HSE06 run on NaTaTe2 (P63/mmc) finished: calculated smallest direct band-gap energy Eg,dir = 1.12 eV, calculated band gap with SOC = 0.53 eV
HSE06 run on In2Ti4O9 (P-1, triclinic) finished: calculated smallest direct band-gap energy Eg,dir = 1.93 eV
HSE06 run on Bi2S3 (R-3m, rhombohedral) finished: calculated smallest direct band-gap energy Eg,dir = 1.14 eV, calculated band gap with SOC = 0.44 eV; vs expt.: Bi2S3 (Pnma): smallest direct gap = 1.7 eV (electrodeposited film); Bi2S3 (orthorhombic, Pnma): band gap = 1.3 eV
HSE06 run on AlZrTaO6 (P321, trigonal) finished: calculated smallest direct band-gap energy Eg,dir = 5.47 eV
HSE06 run on Ca2Sb (I4/mmm) finished: calculated smallest direct band-gap energy Eg,dir = 0.62 eV, calculated band gap with SOC = 0.43 eV
HSE06 run on ScAlP2 (P3m1) finished: calculated smallest direct band-gap energy Eg,dir = 2.03 eV
HSE06 run on Li20Al4H7F25 (Cm, monoclinic) finished: calculated smallest direct band-gap energy Eg,dir = 6.24 eV
HSE06 run on In2SiB6O12 (R-3) finished: calculated smallest direct band-gap energy Eg,dir = 4.71 eV, calculated band gap with SOC = 4.54 eV
HSE06 run on KLa2GaSe5 (I4/mcm) finished: calculated smallest direct band-gap energy Eg,dir = 1.20 eV, calculated band gap with SOC = 1.20 eV, crystallographic density Dx = 5.18 g cm⁻³, energy relative to competing phases = 73 meV/atom
HSE06 run on Mn(NO3)2 (Pa-3, cubic) finished: calculated smallest direct band-gap energy Eg,dir = 4.32 eV
HSE06 run on Mg11Al6Ti6O32 (C2/m, monoclinic) finished: calculated smallest direct band-gap energy Eg,dir = 5.12 eV, crystallographic density Dx = 3.59 g cm⁻³, energy relative to competing phases = 34 meV/atom
HSE06 run on Y4N2Te3 (C2/m, monoclinic) finished: calculated smallest direct band-gap energy Eg,dir = 1.63 eV, calculated band gap with SOC = 1.04 eV
HSE06 run on BaYCuTe3 (Cmcm, orthorhombic) finished: calculated smallest direct band-gap energy Eg,dir = 1.53 eV, calculated band gap with SOC = 0.95 eV
HSE06 run on Ca3SiO (P6_3/mmc, hexagonal) finished: calculated smallest direct band-gap energy Eg,dir = 1.31 eV; vs expt.: Ca3SiO (Pnma): band gap = 0.87 eV (powder, diffuse reflectance)
HSE06 run on Ca3CdZnAs2S2 (P2/m, monoclinic) finished: calculated smallest direct band-gap energy Eg,dir = 1.72 eV, calculated band gap with SOC = 1.59 eV
HSE06 run on Ba3TiS5 (I4/mcm, tetragonal) finished: calculated smallest direct band-gap energy Eg,dir = 2.25 eV, calculated band gap with SOC = 2.25 eV
r2SCAN run on Mg4NiO5 (Fdd2) finished: calculated smallest direct band-gap energy Eg,dir = 2.28 eV
HSE06 run on BaGa2ZrO6 (P-1, triclinic) finished: calculated smallest direct band-gap energy Eg,dir = 5.46 eV
HSE06 run on MgGa2S4 (Pnma, orthorhombic) finished: calculated smallest direct band-gap energy Eg,dir = 2.93 eV
HSE06 run on KNb2Cl9 (P63/mmc) finished: calculated smallest direct band-gap energy Eg,dir = 1.67 eV
HSE06 run on ZnAl6As4Se4 (P-42_1m, tetragonal) finished: calculated smallest direct band-gap energy Eg,dir = 2.36 eV
HSE06 run on bixbyite-type V2O3 finished: calculated smallest direct band-gap energy Eg,dir = 2.22 eV, crystallographic density Dx = 4.83 g cm⁻³, energy relative to competing phases = -74 meV/atom; vs expt.: V2O3 (corundum, R-3c): density = 4.87 g/cm³ (given as specific gravity); V2O3 (monoclinic, C2/c): optical gap = 0.66 eV (low-temperature insulating phase)
HSE06 run on AgCuSb2Se4 (P2_1/m, monoclinic) finished: calculated smallest direct band-gap energy Eg,dir = 1.32 eV
HSE06 run on KGaPo2 (I4/mcm, tetragonal) finished: calculated smallest direct band-gap energy Eg,dir = 1.19 eV, calculated band gap with SOC = 0.38 eV